{"formula": "CaSbSe2F", "sg": "P4/nmm", "xc": "rev-vdW-DF2", "formation energy from the elements [eV atom⁻¹]": -1.8}
{"formula": "TaV2Cr4Mo", "sg": "Pmmm", "xc": "HSE06 hybrid DFT", "volume per atom [Å3/atom]": 13}
{"formula": "CsNa₂P", "sg": "Pmmn", "xc": "DFT (PBEsol)", "B0 [GPa]": 16}
{"formula": "CCl₃F₃Si", "sg": "C2/m", "xc": "HSE06+D3", "volume per atom [Å3/atom]": 22, "experimental value": "volume 21.24 Å³/atom (diffraction)"}
{"formula": "SrAg2Sn3", "sg": "P6/mmm", "case": "on the lattice of SrAg2Al3", "xc": "DFT (PBEsol)", "N(E) within ~0.2 eV of EF [states/eV per atom]": 0.324}
{"formula": "CaVO₂H", "sg": "P4/mmm", "xc": "HSE06 hybrid DFT", "highest spin moment of any atom [μ_B]": 1.741}
{"formula": "Ta₃WB₄", "sg": "Pm", "xc": "r2SCAN meta-GGA", "volume per atom [Å3/atom]": 11}
{"formula": "InGa3Al4P8", "sg": "R3m", "xc": "MACE-MPA-0+D3(BJ) (machine-learned potential)", "B0 [GPa]": 89}
{"formula": "Ga₅N₄P", "sg": "I4̄m2", "case": "(001)-plane biaxial strain: +1%, cell clamped out of plane", "xc": "GFN1-xTB (tight binding)", "E_strained − E_unstrained [meV/atom]": 1.831, "average in-plane stress (σxx + σyy)/2 (tensile > 0) [GPa]": 1.946}
{"formula": "SrMnIn3", "sg": "Pm-3m", "xc": "PBEsol+DMFT", "largest paramagnetic-state d-shell local moment at long times [μ_B]": 3.087, "maximum equal-time d-shell moment [μ_B]": 3.364}
{"formula": "Ag₃TaS₃Te", "sg": "R3m", "xc": "M08-HX", "calculated smallest valence-to-conduction band gap at the same k-point [eV]": 5.304}
{"formula": "Cs₂CoSeSF", "sg": "Cm", "case": "ε_[112̄0] = +2%, uniaxial", "xc": "r2SCAN+rVV10", "remark": "doubtful", "electron effective mass m* [m0]": 0.90}
{"formula": "Sr₅Pd", "sg": "P4/mmm", "xc": "r2SCAN meta-GGA", "ρ [g/cm3]": 3.398, "average nearest-neighbor distance [Å]": 3.629, "lattice parameter a [Å]": 3.960, "unit-cell parameter c [Å]": 16.97, "avg. NN distance at the Pd site (8 neighbors) [Å]": 3.298}
{"formula": "Nb₃VO₈F₄", "sg": "Pmm2", "case": "at the lattice parameters of TaNb₃O₈F₄", "xc": "HSE06 hybrid DFT", "average nearest-neighbor distance [Å]": 1.875, "avg. NN distance at the V site (6 neighbors) [Å]": 1.966}
{"formula": "K4CdAsP", "sg": "R3m", "xc": "r2SCAN meta-GGA", "volume per atom [Å3/atom]": 37}
{"formula": "Hf₄Pd₂AgAu₅", "sg": "I4mm", "case": "I4mm-type order, 40% pairs of dissimilar atoms", "xc": "MACE-MPA-0 (machine-learned potential)", "formation energy from the elements [eV atom⁻¹]": -0.6}
{"formula": "CdS", "sg": "R3m", "case": "at 1.5 GPa", "xc": "r2SCAN meta-GGA", "volume per atom [Å3/atom]": 25, "experimental value": "CdS (F-43m) at ambient pressure: volume 24.81 Å³/atom (diffraction)"}
{"formula": "Mg₂SnO₄", "sg": "C2/m", "case": "ε_[100] = -0.75%, uniaxial", "xc": "DFT (PBEsol)", "E_strained − E_unstrained [meV/atom]": 0.382, "stress along the uniaxial loading direction (positive for tension) [GPa]": -1.216}
{"formula": "SnSi7C2", "sg": "Cm", "xc": "DFT (PBEsol)", "N(E) within ~0.2 eV of EF [states/eV per atom]": 0.065}
{"formula": "L12 PdCu₃", "case": "ε_[001] = -2%, uniaxial", "xc": "PET-OMAD-S (machine-learned potential)", "E_strained − E_unstrained [meV/atom]": 1.184, "stress along the uniaxial loading direction (positive for tension) [GPa]": -1.460}
{"formula": "ordered Si₀.₅Sn₀.₅", "sg": "I4̄", "xc": "GFN1-xTB (tight binding)", "VRH shear modulus G [GPa]": 25.19, "VRH Young's modulus [GPa]": 67.05, "elastic tensor component C11 [GPa]": 89.78, "elastic tensor component C12 [GPa]": 42.76, "elastic tensor component C13 [GPa]": 59.35, "elastic tensor component C33 [GPa]": 101.5}
{"formula": "TiNi4Al3", "sg": "I4/mmm", "case": "on the lattice of TiNi4In3", "xc": "r2SCAN meta-GGA", "N(E) within ~0.2 eV of EF [states/eV per atom]": 0.480}
{"formula": "Ag₂AuSb₄", "sg": "C2/m", "case": "(001)-plane biaxial strain: +1%, cell clamped out of plane", "xc": "r2SCAN+SOC", "calculated band gap [eV]": 0.0}
{"formula": "Ca₃In₂O₆", "sg": "I4/mmm", "xc": "LAK", "formation energy from the elements [eV atom⁻¹]": -2.5}